DFT results

[GFN1-xTB (tight binding)] Ga3AlP3N [Amm2]: volume = 19.9 Å³/atom
[MACE-MPA-0 (machine-learned potential)] YbNi4Zn [F-43m], on the lattice of YbNi4Au: lowest optical phonon at the zone centre (negative if imaginary) = 99.07 cm⁻¹
[GW (G0W0@r²SCAN)] Ca2Ga4SO7 [R3m]: theoretical smallest direct gap = 3.939 eV
[PBEsol+SOC] FePd2Cu [P4/mmm], +1.5% uniaxial strain along [001], other dimensions held: density of states within about 0.2 eV of the Fermi level = 0.722 states/eV per atom, largest spin moment on one atom = 3.028 μB, largest orbital moment on one atom, in size = 0.075 μB
[PBEsol] cubic titanium trialuminide: transverse speed of sound in a polycrystal = 4.633 km/s, elastic Debye temperature = 613.9 K; vs expt.: TiAl3 (I4/mmm): Debye temperature 681 K (single crystal, 295 K, from elastic constants, ultrasonic velocities)
[HSE06] HfRu2In [Fm-3m] (remark: doubtful: it includes the strain energy of another functional's geometry): energy of formation = -0.60 eV/atom
[r2SCAN] Lu2AsBi [R-3m] (remark: without LO-TO splitting): top optical phonon = 168 cm-1
[CAM-B3LYP] CsAgCdO2 [C2/m] (remark: without LO-TO splitting): top optical phonon = 539 cm-1
[BEEF-vdW] BaIn2Te4 [I422]: volume = 40.0 Å³/atom
[PBEsol] Mo3Ru5 [P-6m2]: elastic constant C33 = 582.9 GPa, elastic constant C44 = 139.9 GPa, Poisson's ratio (Hill average) = 0.299, longitudinal speed of sound in a polycrystal = 6.564 km/s, transverse speed of sound in a polycrystal = 3.513 km/s, elastic Debye temperature = 484.0 K
[r2SCAN] Cu2MgSiS4 [I-42m]: density = 3.444 g/cm³, mean distance to the nearest neighbour = 2.220 Å, lattice constant a = 5.386 Å, lattice constant c = 10.23 Å, mean distance from the Mg site to its 4 nearest neighbours = 2.457 Å; vs expt.: Cu2MgSiS4 (phase not stated): density 3.392 g/cm³ (X-ray density, orthorhombic)
[PBEsol] AuInAg [R-3m]: energy of formation = -0.05 eV/atom
[PBEsol] CdTiTeO6 [P312], on the lattice of MgTiTeO6: lowest optical phonon at the zone centre (negative if imaginary) = 63.99 cm⁻¹, mean electronic relative permittivity = 5.061, long-wavelength refractive index (mean over directions) = 2.250, birefringence (extraordinary less ordinary index) = -0.307
[vdW-DF-cx] YZrIr2Al [I-4m2]: density of states within about 0.2 eV of the Fermi level = 0.734 states/eV per atom
[r²SCAN+D3(BJ)] GaBrI2 [C2/m]: energy of formation = -0.92 eV/atom
[SevenNet-0 (machine-learned potential)] Ni2Bi [Fd-3m]: bulk modulus = 105 GPa
[HSE06] LaTiTaO6 [P-31c]: theoretical smallest direct gap = 5.305 eV
[HSE06] Ca4N2ClI [R-3m], +2.4% biaxial strain in the (11-20) plane, other dimensions held (remark: without LO-TO splitting): top optical phonon = 479 cm-1
[r2SCAN] Ca2ZnSnN [P4/mmm]: resistivity times mean free path, ρλ (along c) = 13.72 10⁻¹⁶ Ω m²
[PBEsol] Ga2Se2Te [I41md], -3% uniaxial strain along [001]: lowest optical phonon at the zone centre (negative if imaginary) = 39.21 cm⁻¹, mean lattice thermal conductivity at 300 K = 1.714 W/(m K), lattice thermal conductivity across the c axis at 300 K = 1.790 W/(m K), lattice thermal conductivity along the c axis at 300 K = 1.560 W/(m K), mean lattice thermal conductivity at 300 K with a single isotope of each element = 1.732 W/(m K)
[r2SCAN] LaCN2F [Cmcm]: shear modulus (Hill average) = 42.26 GPa, Young's modulus (Hill average) = 111.9 GPa, Poisson's ratio (Hill average) = 0.324, longitudinal speed of sound in a polycrystal = 5.710 km/s, transverse speed of sound in a polycrystal = 2.917 km/s
[HSE06] BaAl2PtSi [I4mm]: density of states within about 0.2 eV of the Fermi level = 0.354 states/eV per atom
[PBEsol] BeZn2Te3 [P3m1], at 0.5 GPa: lowest optical phonon at the zone centre (negative if imaginary) = 36.60 cm⁻¹
[MACE-MPA-0 (machine-learned potential)] AgCuHgSnS4 [I-4], +1.5% biaxial strain in the (100) plane: volume = 23.8 Å³/atom